First-principles data

Calculations on the (0 1 0) orthorhombic dimanganese boride surface (space group Fddd) with DFT (r2SCAN) yield a surface energy σ of 2.59 J/m^2.

With DFT (r2SCAN), we obtain for β-hafnium nitride iodide an E_form of -1.59 eV/atom.

With hybrid DFT (HSE06), we obtain for Dy2Se2S (space group Immm) (remark: 4f levels left out) a computed minimum direct band gap of 2.29 eV and a computed band gap with SOC of 1.66 eV.

With DFT (r2SCAN), we obtain for Mg4Ag3Tl (space group P4/mmm) a calculated density of 6.66 g cm⁻³, an energy above the convex hull of competing phases of 12 meV atom⁻¹, a cohesive energy of the solid of 2.35 eV/atom and a density of states at the Fermi energy of 0.29 per eV per atom.

With r2SCAN+rVV10, we obtain for LiAl7As6S2 (space group Pbam) a mean atomic volume of 22.1 Å³ per atom.

With r2SCAN+U, we obtain for FeCr2O4 (space group I41/amd) a net spin moment of 0.29 Bohr magnetons per atom. Experiment gives FeCr2O4 (phase not stated) a saturation moment per atom of 0.12 μB (4.2 K, measured at 10 kOe).

With DFT (PBEsol), we obtain for a neutral vacant O site in pyrochlore neodymium iridate (O-rich) a defect formation energy of 4.00 eV.

Calculations on Co2NiSi6 (space group P-3m1) with DFT (r2SCAN) yield an E_form of -0.42 eV/atom.

With r2SCAN+D4, we obtain for the (20-21) surface of LiTa2S6 (space group P-31m) a surface energy σ of 0.17 J/m^2.

Calculations on the (0 0 1) CsTlTi2O5 surface (space group P21/c) with DFT (r2SCAN) yield a surface energy σ of 0.13 J/m^2.

With DFT (r2SCAN), we obtain for the (1 1 1) strontium fluoroberyllate surface (space group P21/c) a surface energy σ of 0.52 J/m^2.

Calculations on La2HfTaO7F (space group P-1) with hybrid DFT (HSE06) yield a computed E_gap of 5.78 eV.

With DFT (r2SCAN), we obtain for Pb4Ho3LuO14 (space group R-3m) (remark: 4f moments left out) a net spin moment of 0.00 Bohr magnetons per atom.

Calculations on the (11-23) W2Co3Si surface (space group P63/mmc) (no spin) with DFT (PBEsol) yield a surface energy σ of 3.40 J/m^2.

Calculations on a dilute Cu impurity in ScHf4C4N (space group I4/mmm) with DFT (r2SCAN) yield a ΔH_sol(Cu) of 1.56 eV, an enthalpy of dissolution per Cu atom at saturation of 1.88 eV, a ΔV per Cu atom of 10.8 Å³ and an excess of the dissolution enthalpy at saturation over its element-referenced value of 0.32 eV.

With DFT (r2SCAN), we obtain for Y2TiSb4F30 (space group C2/m) a net spin moment of 0.00 Bohr magnetons per atom.

With RPBE, we obtain for CaPtSiO5 (space group P-1) (compare: mixture) an E_g (RPBE) of 0.49 eV.

Calculations on Sc3MoO6 (space group Ia-3) with r2SCAN+U yield a net spin moment of 0.00 Bohr magnetons per atom.

With DFT (r2SCAN), we obtain for Lu2Sc4MoN8 (space group Cm) a calculated density of 6.55 g cm⁻³ and a cohesive energy of the solid of 6.29 eV/atom.

With DFT (r2SCAN), we obtain for BiZr2O2 (space group I4/mmm) a mean atomic volume of 16.3 Å³ per atom.

Calculations on Ba2LaYPd4 (space group P2/c) with DFT (r2SCAN) yield a calculated density of 6.95 g cm⁻³, an energy above the convex hull of competing phases of 27 meV atom⁻¹, a cohesive energy of the solid of 4.28 eV/atom and a density of states at the Fermi energy of 0.63 per eV per atom.

Calculations on Rh2IrS4 (space group P-1) (no spin) with r2SCAN+rVV10 yield an E_form of -0.48 eV/atom.

Calculations on the (12-32) surface of CaYZn17 (space group R3m) with DFT (r2SCAN) yield a surface energy σ of 1.17 J/m^2.

Calculations on BaGa (space group Cmcm) with r2SCAN+rVV10 yield an E_form of -0.45 eV/atom.

Calculations on Nb2CoAl3 (space group Cmcm) with DFT (r2SCAN) yield a calculated density of 6.08 g cm⁻³, an energy above the convex hull of competing phases of 7 meV atom⁻¹, a cohesive energy of the solid of 5.19 eV/atom and a density of states at the Fermi energy of 0.63 per eV per atom.

With DFT (r2SCAN), we obtain for MoFe17NiAs10 (space group P2) a calculated density of 7.48 g cm⁻³, an energy above the convex hull of competing phases of 76 meV atom⁻¹, a cohesive energy of the solid of 4.11 eV/atom and a density of states at the Fermi energy of 0.52 per eV per atom.

With DFT (r2SCAN), we obtain for the (2 1 0) SrCaBN2F surface (space group Pnma) a surface energy σ of 0.61 J/m^2.

Calculations on RbTaW2Se6 (space group P-62m) with r2SCAN+rVV10 yield a Wulff area fraction of the main facet family of 45 % and a degree of elongation of the equilibrium particle shape of 1.

Calculations on Ba3Y2F12 (space group P4/mbm) with PBEsol ΔSCF, scaled to measurement yield an estimated lowest 4f→5d absorption energy of Ce³⁺ of 4.22 eV.

With DFT (r2SCAN), we obtain for the (0 0 1) Nb6O surface (space group P42/mnm) a WF of 3.85 eV.

With r2SCAN+rVV10, we obtain for the (1 0 0) CsGaAl2As2Te2 surface (space group I-4m2) an ionization potential (semilocal DFT) of 4.36 eV and an electron affinity χ from a semilocal functional of 3.03 eV.

Calculations on Ga2HfSe2S2 (space group R3m) with DFT (r2SCAN) yield an E_form of -1.16 eV/atom.